CHGNet 0.3.0 (machine-learned potential) predicts that Nb3Ti2HfC5N [Cm] (+2.25% shear strain between [001] and [010]) has an energy relative to the unstrained cell of 1.832 meV/atom and a shear stress of 2.327 GPa.

PBEsol predicts that PdNi3 [Fm-3m] (at 6 GPa) has a lattice constant a of 5.665 Å, a density of 10.32 g/cm³, a mean distance to the nearest neighbour of 2.453 Å, a shortest distance from Ni to its first shell of neighbours of 2.453 Å, a longest distance from Ni to its first shell of neighbours of 2.453 Å and a change in volume of -2.713 %.

r2SCAN gives Mn2SrBaO6 [P-6m2] (spins ferromagnetic) a formation energy of -2.59 eV/atom.

PBEsol predicts that TiNbO4 [P4/mmm] (-0.8% uniaxial strain along [001]) has a magnetic moment of 0.16 μB/atom.

In the lab, NbLaBa2O6 (C2/m) shows a volume of 15.61 Å³/atom (300 K, diffraction). PBE gives NbLaBa2O6 [C2/m] a volume of 16.5 Å³/atom.

When unstrained SiC (3C (zinc blende), F-43m) is measured, the highest zone-centre phonon is 797.5 cm⁻¹ (292 K, FTIR reflectance). rev-vdW-DF2 gives SiC [P-6m2] (+1.2% biaxial strain in the (0001) plane) (remark: without LO-TO splitting) a highest zone-center phonon of 953 cm-1.

PBEsol gives CoCdMg4O6 [P-3m1] a magnetic moment of 0.25 μB/atom.

PET-MAD-S 1.6 (machine-learned potential) gives Ti3PbSr2O9 [P4/mmm] (+1% biaxial strain in the (001) plane) an energy relative to the unstrained cell of 2.589 meV/atom and a mean in-plane stress, positive in tension of 3.397 GPa.

TPSS predicts that CsAlS2 [Fd-3m] has a calculated smallest direct gap of 2.401 eV.

revPBE predicts that Pb8SSe7 [Pmmm] (remark: doubtful) has an electron effective mass of 0.13 m_e.

HSE06 predicts that an atomically thin sheet of PbSe has a calculated band gap of 1.68 eV.

PET-OMat-S (machine-learned potential) gives K2Mg2SbBi [P4mm] a lowest optical phonon at the zone centre (negative if imaginary) of 60.88 cm⁻¹.

PBEsol predicts that MgZn [P63/mmc] has a volume of 17.5 Å³/atom.

MACE-MPA-0+D3(BJ) (machine-learned potential) gives HfZrTi2Se8 [Pm] a volume of 21.2 Å³/atom.

PBE0 predicts that ordered Cd0.5Zn0.5O [P3m1] (+1.5% shear strain between [0001] and [1-100]) has a calculated band gap of 1.96 eV.

PBE gives LiBaLaTeO6 [F-43m] (at 8 GPa) an electron effective mass of 0.89 m_e.

As measured, ZnS (P63mc) has a volume of 19.81 Å³/atom (4-layer polytype, diffraction). r2SCAN gives 4H-ZnS [P63mc] a volume of 19.4 Å³/atom.

PBEsol predicts that HfIn2MgO6 [P-3m1] (+1.5% uniaxial strain along [11-20]) has a lowest optical phonon at the zone centre (negative if imaginary) of 64.89 cm⁻¹, a mean electronic relative permittivity of 4.899 and a long-wavelength refractive index (mean over directions) of 2.213.

r2SCAN predicts that Ga2In6Te7S [Amm2] (-2% uniaxial strain along [100]) has a longest distance from S to its first shell of neighbours of 2.492 Å and a mean transverse strain of 0.590 %.

PBEsol predicts that InTe3 [R3m] has a formation energy of -0.02 eV/atom.

PET-OMat-S (machine-learned potential) gives YBaSiH [P-6m2] a volume of 25.2 Å³/atom.

LDA predicts that Nb3HfSe8 [P-4m2] (at 1 GPa) (remark: doubtful) has a density of states within about 0.4 eV of the Fermi level of 0.836 states/eV per atom.

PBE+D3(BJ) predicts that alpha-GaLiO2 [R-3m] (-1.5% uniaxial strain along [0001]) has a lowest optical phonon at the zone centre (negative if imaginary) of 231.4 cm⁻¹.

r2SCAN gives InGaO3 [R32] (+0.75% uniaxial strain along [0001]) a lattice constant a of 5.270 Å, a lattice constant c of 14.04 Å, a density of 6.860 g/cm³, a mean distance to the nearest neighbour of 2.033 Å, a shortest distance from In to its first shell of neighbours of 2.092 Å and a longest distance from In to its first shell of neighbours of 2.277 Å.

PBE predicts that an atomically thin sheet of ordered GeS0.5Se0.5 (+2% biaxial strain in its plane) (remark: doubtful: it relaxed to a cell whose proportions differ from the given one's by over 8%; without LO-TO splitting) has a highest zone-center phonon of 304 cm-1.

PBEsol gives AlCr3N [Pm-3m] (on the lattice of Cr3GaN) a bulk modulus of 262 GPa.

PET-OMAD-S (machine-learned potential) gives GaCu2BS4 [I-4] (remark: without LO-TO splitting) a highest zone-center phonon of 610 cm-1.

LDA gives Cd6S3SeTe2 [P3m1] (+3% biaxial strain in the (11-20) plane) a volume of 28.2 Å³/atom.

PET-MAD-S 1.6 (machine-learned potential) predicts that InBN2 [P-4m2] has a lowest optical phonon at the zone centre (negative if imaginary) of 244.4 cm⁻¹.

PBEsol predicts that In5AlN6 [P31m] has a calculated smallest direct gap of 0.449 eV.

PBE gives PtPdEuAs2 [P4/nmm] (+1.5% biaxial strain in the (001) plane) a lattice constant a of 4.555 Å, a lattice constant c of 9.710 Å, a density of 9.946 g/cm³, a mean distance to the nearest neighbour of 2.676 Å, a shortest distance from Pd to its first shell of neighbours of 2.467 Å and a longest distance from Pd to its first shell of neighbours of 2.558 Å.

SevenNet-l3i5+D3(BJ) (machine-learned potential) gives AlGaSc2S6 [Cm] a bulk modulus of 67 GPa.